Simulation summary

Crystal & Space group & System & Method & Remark & Volume [A^3/atom] & observed \\
\hline
Pt3PdGe2Si2 & Pm & - & LDA & - & 15 & - \\
TaNbAsP & Pc & - & MACE-MPA-0 (machine-learned potential) & - & 16 & - \\
SrTiO3 & Amm2 & uniaxial [001] strain of -3% & LDA & - & 11 & unstrained SrTiO3 (Pm-3m): volume = 11.91 Å³/atom (diffraction) \\
Zn2AsI & P-6m2 & pressurized to 0.5 GPa & rVV10 & - & 24 & - \\
GaAl2AsSb2 & P3m1 & - & PBE & - & 28 & - \\
SrZn2Ge2 & I4/mmm & uniaxial [100] strain of -2% & r²SCAN & - & 20 & - \\
Mn3Ni3Sn2 & Amm2 & - & SevenNet-l3i5 (machine-learned potential) & - & 14 & - \\
cubic LaFeO3 & - & - & PBEsol & doubtful & 11 & LaFeO3 (Pnma): volume = 12.10 Å³/atom (50 K, diffraction) \\
AgIn & P4/mmm & (001) in-plane biaxial strain of +2.4% & PBE & - & 22 & - \\
anatase TiO2 & I41/amd & +1.6% biaxial strain in the (100) plane & r²SCAN & - & 12 & unstrained TiO2 (I41/amd): volume = 11.36 Å³/atom (diffraction) \\
L10 NiFe & P4/mmm & pressurized to 9 GPa & r²SCAN & - & 11 & NiFe (P4/mmm) at ambient pressure: volume = 11.49 Å³/atom (diffraction) \\
Ba & Fm-3m & - & PBEsol+D3(BJ) & - & 52 & Ba (Im-3m): volume = 63.44 Å³/atom (300 K, diffraction) \\
MgZn2O3 & R3 & (0001) in-plane biaxial strain of +0.8% & PBEsol & - & 12 & - \\
Fe3Co2Ni & P-3m1 & +1.5% biaxial strain in the (0001) plane & PET-OMat-S (machine-learned potential) & - & 12 & - \\
MnFe2Pt4Ni5 & P4mm & uniaxial [001] strain of +3% & PBEsol & - & 13 & - \\
Ag2CdTl & Pmm2 & -2% uniaxial strain along [100] & PET-MAD-S 1.6 (machine-learned potential) & - & 20 & - \\
CdHgTe2 & P-6m2 & started as Amm2 & PBE+D3(BJ) & - & 34 & - \\
Sr2BiNbO6 & Pmm2 & pressurized to 12 GPa & PBEsol & - & 14 & - \\
SnSi4 & Cm & (001) in-plane biaxial strain of -2.4% & PBEsol & - & 22 & - \\
NaFeO2 & R-3m & - & CHGNet 0.3.0 (machine-learned potential) & - & 11 & NaFeO2 (Pna21): volume = 13.60 Å³/atom (diffraction) \\
SnCO4 & P4/nbm & - & MACE-MPA-0 (machine-learned potential) & - & 9 & - \\
CdZnF4 & Cmmm & - & PBE & - & 14 & - \\
Sr2TiHfO6 & P4/mmm & - & MACE-MPA-0 (machine-learned potential) & - & 13 & - \\
CdZnSSe & P3m1 & -0.5% biaxial strain in the (0001) plane & PET-OMat-S (machine-learned potential) & - & 25 & - \\
Ta5Ge3 & P63/mcm & - & PBEsol & - & 16 & - \\
Cd3PSb & P3m1 & pressurized to 2 GPa & CHGNet 0.3.0 (machine-learned potential) & - & 25 & - \\
MoCrBi4 & C2 & - & PBEsol & - & 25 & - \\
SnSi3O8 & Cmmm & (001) in-plane biaxial strain of +2% & rigid-ion Morse (force field) & - & 9 & - \\
NiSe & P42/mmc & - & r2SCAN+rVV10 & - & 18 & NiSe (P63/mmc): volume = 15.55 Å³/atom (diffraction) \\
ZrVSi2 & Pmn21 & - & LDA & - & 15 & - \\
Ba2RuNbO6 & P4/mmm & (001) in-plane biaxial strain of +2% & SevenNet-l3i5 (machine-learned potential) & - & 14 & - \\
ellisite (Tl3AsS3) & - & pressurized to 6 GPa & PET-OMAD-S (machine-learned potential) & - & 22 & Tl3AsS3 (R3m) at ambient pressure: volume = 26.41 Å³/atom (diffraction) \\